First-principles data

[HSE06@PBE] rock-salt SrTe (Fm-3m): computed Eg = 2.5 eV [experiment: smallest direct gap 3.6 eV (optical spectroscopy)]
[rev-vdW-DF2] ZrSeTe (R3m) (remark: doubtful: so small a gap may close between the k-points): computed Eg = 0.1 eV
[WC] KCuVN2 (P-4m2), +2% uniaxial strain along [110]: computed Eg = 0.0 eV
[RPBE] Ga3InO6 (Cm): computed Eg = 1.4 eV [experiment: (In0.25Ga0.75)2O3 (alloy): band gap 4.55 eV (PLD film)]